Calculated properties

Ba₃SiBr₂ (space group Immm), in the Ba₃SiCl₂ lattice | r2SCAN meta-GGA | density of states within about 0.2 eV of the Fermi energy 0.298 states/eV per atom
TiNbN2 (space group P4/mmm), +1.6% biaxial strain in the (001) plane | r2SCAN meta-GGA | density of states within about 0.2 eV of the Fermi energy 0.473 states/eV per atom | average electron speed at the Fermi level 7.785 10⁵ m/s | avg. in-plane stress (+ = tension) 10.60 GPa
ScPdCu3Ni (space group R3m), +1.5% biaxial strain in the (0001) plane | MS2 | density of states within about 0.2 eV of the Fermi energy 0.456 states/eV per atom
NiTaMo₄ intermetallic (space group Cmmm) | DFT (PBEsol) | density of states within about 0.2 eV of the Fermi energy 1.111 states/eV per atom
Sc3S4 (space group Cmmm) | DFT (PBEsol) | density of states within about 0.2 eV of the Fermi energy 0.256 states/eV per atom | shear modulus (VRH average) 54.90 GPa | Young's modulus (Voigt–Reuss–Hill average) 133.7 GPa | Poisson's ratio νH in the Hill approximation 0.218 | longitudinal sound velocity vl (polycrystalline) 6.842 km s⁻¹ | polycrystalline transverse sound velocity 4.109 km s⁻¹
Ta₂WGe₂ (tantalum tungsten germanide) (space group P4/mbm), under biaxial strain of +1.5% in the (001) plane | HSE06 hybrid DFT | density of states within about 0.2 eV of the Fermi energy 0.424 states/eV per atom
Bi-IV (space group Cmce) | HSEsol+SOC | density of states within about 0.2 eV of the Fermi energy 0.485 states/eV per atom
ZrHfCu (space group I4mm) | MS2 | density of states within about 0.2 eV of the Fermi energy 0.545 states/eV per atom | average electron speed at the Fermi level 3.828 10⁵ m/s
TaTi₃P₄ (tantalum titanium phosphide) (space group C2), under 4 GPa | r2SCAN meta-GGA | density of states within about 0.2 eV of the Fermi energy 0.858 states/eV per atom
Heusler FeCo₂Ge (space group Fm3̄m), ε_biax = -3% in the (110) plane, all other strains zero | r2SCAN meta-GGA (remark: doubtful: the average over energy may be far from the value at the Fermi level itself, and can even change the other way) | density of states within about 0.2 eV of the Fermi energy 0.224 states/eV per atom | average electron speed at the Fermi level 7.093 10⁵ m/s | spin polarisation near the Fermi level 26.83 %
NaCl-type terbium monotelluride, under biaxial strain of -1% in the (110) plane | DFT (PBEsol) (remark: doubtful: the cells may be in different spin or electronic states, so their differences needn't come from the stated change) | density of states within about 0.2 eV of the Fermi energy 3.692 states/eV per atom | average electron speed at the Fermi level 0.875 10⁵ m/s | spin polarisation near the Fermi level -89.61 % | largest on-site spin moment 5.515 μ_B | E_strain -12.04 meV atom⁻¹
AlGa₂ intermetallic (space group I4/mmm) | WC | density of states within about 0.2 eV of the Fermi energy 0.383 states/eV per atom | average electron speed at the Fermi level 12.64 10⁵ m/s
Ca2Pt2Pd2P3 (space group I-4m2) | r2SCAN+SOC | density of states within about 0.2 eV of the Fermi energy 0.385 states/eV per atom
TiRuCu intermetallic (space group I4mm) | AM05 | density of states within about 0.2 eV of the Fermi energy 0.899 states/eV per atom | average electron speed at the Fermi level 2.361 10⁵ m/s
InAl3N2As2 (space group Cmm2) | r2SCAN meta-GGA (remark: doubtful: it relaxed to a cell whose proportions differ from the given one's by over 8%) | density of states within about 0.2 eV of the Fermi energy 0.138 states/eV per atom
Ti₃HfC₄ (titanium hafnium carbide) (space group Cmmm), under biaxial strain of -1% in the (001) plane | optB88-vdW | density of states within about 0.2 eV of the Fermi energy 0.149 states/eV per atom
ScP (space group P63/mmc), started as wurtzite | TPSS | density of states within about 0.2 eV of the Fermi energy 0.059 states/eV per atom
Al₃Te₂Se₂ (space group C2/m), ε_biax = +1.5% in the (100) plane, all other strains zero | HSE06 hybrid DFT | density of states within about 0.2 eV of the Fermi energy 0.213 states/eV per atom | E_strain 4.014 meV atom⁻¹ | avg. in-plane stress (+ = tension) 1.750 GPa
molybdenum iron boride (space group P4/mbm), under biaxial strain of +1.6% in the (110) plane | r2SCAN meta-GGA | density of states within about 0.2 eV of the Fermi energy 0.478 states/eV per atom | spin polarisation near the Fermi level 10.47 % | largest on-site spin moment 2.295 μ_B | E_strain 9.692 meV atom⁻¹ | avg. in-plane stress (+ = tension) 9.031 GPa
Ni₃Ga₂Se₂ (nickel gallium selenide) (space group R3̄m) | rev-vdW-DF2 | density of states within about 0.2 eV of the Fermi energy 0.532 states/eV per atom
NbNi₄ intermetallic (space group R3̄m) | DFT (PBEsol) | density of states within about 0.2 eV of the Fermi energy 1.563 states/eV per atom | spin polarisation near the Fermi level -52.96 % | shear modulus (VRH average) 56.58 GPa | Young's modulus (Voigt–Reuss–Hill average) 155.0 GPa | C11 275.3 GPa | C12 181.9 GPa
fluorite-type PtSn2 (space group Fm-3m), -0.75% biaxial strain in the (111) plane | LDA+SOC | density of states within about 0.2 eV of the Fermi energy 0.373 states/eV per atom | average electron speed at the Fermi level 8.085 10⁵ m/s
TaCo₂Al intermetallic (space group Fm3̄m), ε_biax = +2% in the (110) plane, all other strains zero | vdW-DF-cx | density of states within about 0.2 eV of the Fermi energy 0.590 states/eV per atom | average electron speed at the Fermi level 2.510 10⁵ m/s | spin polarisation near the Fermi level 1.73 % | largest on-site spin moment 0.881 μ_B [experiment: unstrained TaCo2Al (Fm-3m): ordered moment 0.75 μB (for Co)]
BaAuP (space group P-6m2) | HLE17 | density of states within about 0.2 eV of the Fermi energy 0.027 states/eV per atom